Computed values

Pr2MgAu5Zn2 (R-3m, rhombohedral) was studied in GGA-PBEsol, where its mean linear thermal expansion at 300 K in the full quasi-harmonic approximation by PBEsol equals 19.1 10⁻⁶/K, its share of the other modes' expansion at 300 K that stiffening modes cancel, by PBEsol equals 0.0 % and its mismatch with 21 × 10⁻⁶/K of the mean linear thermal expansion at 300 K by PBEsol equals 4.3 10⁻⁶/K.

Mg5Rh6As6 (Im-3m, cubic) was studied in GGA-PBEsol, where its mean linear thermal expansion at 300 K in the full quasi-harmonic approximation by PBEsol equals 11.7 10⁻⁶/K and its share of the other modes' expansion at 300 K that stiffening modes cancel, by PBEsol equals 0.0 %.

Li5Pd4Zn2Ga7 (P-3m1, trigonal) was studied in GGA-PBEsol, where its mean linear thermal expansion at 300 K in the full quasi-harmonic approximation by PBEsol equals 23.0 10⁻⁶/K, its share of the other modes' expansion at 300 K that stiffening modes cancel, by PBEsol equals 0.0 % and its product of the bulk modulus at 0 K and the squared mean linear expansion at 300 K by PBEsol equals 35.7 J/(m³ K²).

NaBa2BiO (P4/mmm) was studied in PBEsol, fully quasi-harmonic, where its mean linear thermal expansion at 300 K in the full quasi-harmonic approximation by PBEsol equals 23.7 10⁻⁶/K.

Ti2ZnC (P63/mmc) was studied in PBEsol, fully quasi-harmonic, where its mean linear thermal expansion at 300 K in the full quasi-harmonic approximation by PBEsol equals 10.0 10⁻⁶/K.

Within GGA-PBEsol, half-Heusler LiCdP is found to have a mean linear thermal expansion at 300 K in the full quasi-harmonic approximation by PBEsol of 16.8 10⁻⁶/K and a share of the positive part of the expansion at 300 K that modes with a negative Grüneisen parameter cancel, by PBEsol of 0.0 %.

Within PBEsol, fully quasi-harmonic, MnP-type nickel monogermanide is found to have a mean linear thermal expansion at 300 K in the full quasi-harmonic approximation by PBEsol of 12.6 10⁻⁶/K.

Within GGA-PBEsol, SrOsRhP2 (P3_221, trigonal) is found to have a mean linear thermal expansion at 300 K in the full quasi-harmonic approximation by PBEsol of 7.2 10⁻⁶/K and a share of the other modes' expansion at 300 K that stiffening modes cancel, by PBEsol of 0.0 %.

K4P3 (Cmcm, orthorhombic) was studied in GGA-PBEsol, where its mean linear thermal expansion at 300 K in the full quasi-harmonic approximation by PBEsol equals 31.0 10⁻⁶/K, its share of the other modes' expansion at 300 K that stiffening modes cancel, by PBEsol equals 14 % and its adiabatic warming under pressure at 300 K by PBEsol equals 16.5 K/GPa.

Nb3B3C (Cmcm) was studied in GGA-PBEsol, where its mean linear thermal expansion at 300 K in the full quasi-harmonic approximation by PBEsol equals 5.2 10⁻⁶/K, its share of the other modes' expansion at 300 K that stiffening modes cancel, by PBEsol equals 0.0 % and its thermal pressure coefficient from 300 to 1000 K by PBEsol equals 5.57 MPa/K.

TcSiP (Cm, monoclinic) was studied in PBEsol, fully quasi-harmonic, where its mean linear thermal expansion at 300 K in the full quasi-harmonic approximation by PBEsol equals 6.3 10⁻⁶/K.

Within PBEsol, fully quasi-harmonic, MgIn (P4/mmm, tetragonal) is found to have a mean linear thermal expansion at 300 K in the full quasi-harmonic approximation by PBEsol of 31.1 10⁻⁶/K.

Within GGA-PBEsol, AgZnAl (Pnma, orthorhombic) is found to have a mean linear thermal expansion at 300 K in the full quasi-harmonic approximation by PBEsol of 25.7 10⁻⁶/K, a share of the other modes' expansion at 300 K that stiffening modes cancel, by PBEsol of 0.0 % and a mismatch with 21 × 10⁻⁶/K of the mean linear thermal expansion at 300 K by PBEsol of 0.5 10⁻⁶/K.

Within GGA-PBEsol, Zr2Co (I4/mcm) is found to have a mean linear thermal expansion at 300 K in the full quasi-harmonic approximation by PBEsol of 8.4 10⁻⁶/K and a share of the other modes' expansion at 300 K that stiffening modes cancel, by PBEsol of 0.0 %. When it is measured, the linear thermal expansion coefficient is 10.3 10⁻⁶/K (303 to 573 K, high-temperature powder XRD).

InSn7 (P-43m) was studied in GGA-PBEsol, where its mean linear thermal expansion at 300 K in the full quasi-harmonic approximation by PBEsol equals 5.5 10⁻⁶/K and its share of the other modes' expansion at 300 K that stiffening modes cancel, by PBEsol equals 47 %.

Within GGA-PBEsol, Yb3LuPd4 (Im-3m) is found to have a mean linear thermal expansion at 300 K in the full quasi-harmonic approximation by PBEsol of 15.7 10⁻⁶/K and a share of the other modes' expansion at 300 K that stiffening modes cancel, by PBEsol of 1 %.

Within GGA-PBEsol, NaZr2NbN4 (Cmmm, orthorhombic) is found to have a mean linear thermal expansion at 300 K in the full quasi-harmonic approximation by PBEsol of 8.7 10⁻⁶/K and a share of the other modes' expansion at 300 K that stiffening modes cancel, by PBEsol of 0.0 %.

Ba4Bi3 (I-43d, cubic) was studied in GGA-PBEsol, where its mean linear thermal expansion at 300 K in the full quasi-harmonic approximation by PBEsol equals 20.2 10⁻⁶/K, its share of the other modes' expansion at 300 K that stiffening modes cancel, by PBEsol equals 0.0 % and its adiabatic warming under pressure at 300 K by PBEsol equals 16.1 K/GPa.

BaPbSn (P3m1, trigonal) was studied in PBEsol, fully quasi-harmonic, where its mean linear thermal expansion at 300 K in the full quasi-harmonic approximation by PBEsol equals 16.5 10⁻⁶/K.

Within PBEsol, fully quasi-harmonic, beryllium diboride (Cmcm, orthorhombic) is found to have a mean linear thermal expansion at 300 K in the full quasi-harmonic approximation by PBEsol of 5.2 10⁻⁶/K.

Within GGA-PBEsol, La4Rh3 (I-43d, cubic) is found to have a mean linear thermal expansion at 300 K in the full quasi-harmonic approximation by PBEsol of 12.9 10⁻⁶/K and a share of the positive part of the expansion at 300 K that modes with a negative Grüneisen parameter cancel, by PBEsol of 0.0 %.

Within GGA-PBEsol, MgPd6PbB (F-43m, cubic) is found to have a mean linear thermal expansion at 300 K in the full quasi-harmonic approximation by PBEsol of 13.1 10⁻⁶/K and a share of the other modes' expansion at 300 K that stiffening modes cancel, by PBEsol of 0.0 %.

Within PBEsol, fully quasi-harmonic, PmRu2CP (Cmcm, orthorhombic) is found to have a mean linear thermal expansion at 300 K in the full quasi-harmonic approximation by PBEsol of 6.9 10⁻⁶/K.

LiLa3Bi5 (P63/mcm) was studied in GGA-PBEsol, where its mean linear thermal expansion at 300 K in the full quasi-harmonic approximation by PBEsol equals 22.4 10⁻⁶/K and its share of the other modes' expansion at 300 K that stiffening modes cancel, by PBEsol equals 0.0 %.

Within GGA-PBEsol, palladium triphosphide (Im-3, cubic) is found to have a mean linear thermal expansion at 300 K in the full quasi-harmonic approximation by PBEsol of 8.1 10⁻⁶/K and a share of the other modes' expansion at 300 K that stiffening modes cancel, by PBEsol of 0.0 %.

Within GGA-PBEsol, HoCuAgIn (P4/nmm, tetragonal) is found to have a mean linear thermal expansion at 300 K in the full quasi-harmonic approximation by PBEsol of 18.3 10⁻⁶/K, a share of the other modes' expansion at 300 K that stiffening modes cancel, by PBEsol of 0.0 % and a mismatch with 21 × 10⁻⁶/K of the mean linear thermal expansion at 300 K by PBEsol of 4.6 10⁻⁶/K.

Within PBEsol, fully quasi-harmonic, NbSiAs (P4/nmm, tetragonal) is found to have a mean linear thermal expansion at 300 K in the full quasi-harmonic approximation by PBEsol of 7.5 10⁻⁶/K.

filled skutterudite CaOs4Sb12 (Im-3) was studied in GGA-PBEsol, where its mean linear thermal expansion at 300 K in the full quasi-harmonic approximation by PBEsol equals 11.2 10⁻⁶/K and its share of the other modes' expansion at 300 K that stiffening modes cancel, by PBEsol equals 1 %.

Within PBEsol, fully quasi-harmonic, platinous oxide (P4_2/mmc, tetragonal) is found to have a mean linear thermal expansion at 300 K in the full quasi-harmonic approximation by PBEsol of 5.3 10⁻⁶/K.

SrRu2P2 (I4/mmm, tetragonal) was studied in PBEsol, fully quasi-harmonic, where its mean linear thermal expansion at 300 K in the full quasi-harmonic approximation by PBEsol equals 10.2 10⁻⁶/K.

NaAu2Si2 (I4/mmm, tetragonal) was studied in GGA-PBEsol, where its mean linear thermal expansion at 300 K in the full quasi-harmonic approximation by PBEsol equals 18.0 10⁻⁶/K and its share of the other modes' expansion at 300 K that stiffening modes cancel, by PBEsol equals 0.0 %.

Ti3Mo2Si3B (P6_3/mcm, hexagonal) was studied in GGA-PBEsol, where its mean linear thermal expansion at 300 K in the full quasi-harmonic approximation by PBEsol equals 6.8 10⁻⁶/K and its share of the other modes' expansion at 300 K that stiffening modes cancel, by PBEsol equals 0.0 %.